Computed values

Task: estimate the PBE result for ordered TiSi₀.₅Ge₀.₅ (P2/m) (uniaxial strain ∥ [100]: -3.6%, transverse dimensions constant).
Answer: near-Fermi-level density of states (DOS, window half-width ≈ 0.2 eV) 0.559 states/eV per atom, E_strained − E_unstrained 12.21 meV/atom and tension-positive uniaxial stress -7.603 GPa

Task: estimate the MACE-MPA-0+D3(BJ) (machine-learned potential) result for PbSiCl6 (C2) (-2.4% uniaxial strain along [100]).
Answer: E_strained − E_unstrained 0.631 meV/atom and tension-positive uniaxial stress -0.302 GPa

Q: What does PBE+U give for Li₂Cu₄FeO₄ (P4₂/nmc)?
A: The maximum local spin moment is 3.700 Bohr magnetons.

Task: estimate the PBE+U result for Ni₃SnTeO₈ (Fdd2).
Answer: volume per atom 12 Å^3/atom

Q: What does r2SCAN give for TaCrCN (P3m1)?
A: The near-Fermi-level density of states (DOS, window half-width ≈ 0.2 eV) is 0.490 states/eV per atom and the avg. Fermi velocity v_F is 2.686 10⁵ m/s.

Q: What does PBEsol give for Sc₂In₂GaN₅ (R3m)?
A: The m_e* is 0.36 m₀.

Task: estimate the PET-OMAD-S (machine-learned potential) result for La₂ZnTi₃O₁₀ (I-4m2) (-0.8% biaxial strain parallel to (110)).
Answer: E_strained − E_unstrained 1.004 meV/atom and ⟨σ_∥⟩ (tension positive) -1.688 GPa

Task: estimate the PBE result for Cs₂PbSnI₆ (P4/mmm) (remark: without LO-TO splitting).
Answer: highest phonon wavenumber at q = 0 (without LO–TO splitting) 107 cm^-1

Q: What does LDA give for a sheet of HfSTe?
A: The theoretical E_g is 0.0 eV.

Task: estimate the PBE result for ZrGeO₄ (P-4m2) (remark: doubtful).
Answer: orientationally averaged effective hole mass (harmonic average) 1.604 m₀

Measurements on TiSe (Pnma) find a volume of 17.56 Å³/atom (diffraction).
Q: What does PET-OMAD-S (machine-learned potential) give for TiSe (Pnma)?
A: The volume per atom is 17 Å^3/atom.

Task: estimate the PBE result for ordered Hf₀.₂₅Ti₀.₇₅O₂ (Pm) (+1% biaxial strain parallel to (001)).
Answer: m_e* 1.42 m₀

Q: What does PBE+U give for H4MgO2BrCl (Cm)?
A: The theoretical E_g is 4.4 eV.

Q: What does LDA give for ordered Si₂.₅Ge₀.₅Sb₄ (Pm)?
A: The near-Fermi-level density of states (DOS, window half-width ≈ 0.4 eV) is 0.326 states/eV per atom.

Task: estimate the PBEsol result for ThCr2Si2-type LaCo₂P₂ (+3% biaxial strain parallel to (110)).
Answer: volume per atom 16 Å^3/atom

Q: What does r2SCAN give for TiHfSi (P6₃/mmc) (biaxially strained by +2.4% in the (0001) plane, cell otherwise fixed)?
A: The theoretical E_g is 0.0 eV.

Task: estimate the PBE result for Te2V2O9 (Fdd2) (+2% biaxial strain in the (001) plane, other dimensions held) (remark: doubtful).
Answer: orientationally averaged effective hole mass (harmonic average) 3.059 m₀

Task: estimate the PBE result for TaRuIrCo (Pmmm).
Answer: volume per atom 14 Å^3/atom

Q: What does LDA give for ordered In₀.₅Al₀.₅N (P3m1) (uniaxially strained by +2% along [0001])?
A: The E_strained − E_unstrained is 4.798 meV/atom and the tension-positive uniaxial stress is 6.101 GPa.

Q: What does rigid-ion Morse (force field) give for ZnSiO₃ (R32)?
A: The minimum optical phonon frequency ω_min at the Γ point (imaginary modes negative) is 146.0 cm^-1.

Q: What does HSE06@PBE give for SnSi₂Ge₃ (Cc)?
A: The theoretical E_g is 0.9 eV.

Q: What does LDA give for Ru₃Pt (Pm-3m) (same cell size and shape as Fe₃Pt)?
A: The near-Fermi-level density of states (DOS, window half-width ≈ 0.2 eV) is 0.824 states/eV per atom and the avg. Fermi velocity v_F is 6.928 10⁵ m/s.

Q: What does LDA give for HfTi₂O₆ (I4/mmm) (same cell size and shape as HfSn₂O₆)?
A: The theoretical E_g is 1.1 eV.

Measurements on LiCl (Fm-3m) find a volume of 17.00 Å³/atom (diffraction).
Q: What does RPBE give for LiCl (P6₃mc)?
A: The volume per atom is 23 Å^3/atom.